DFT results

Q: What does DFT-PBE give for Al (-2% uniaxial strain along [001])?
A: The volume is 16 Å³ per atom.
As measured, unstrained Al (Fm-3m) has a volume of 16.41 Å³/atom (diffraction).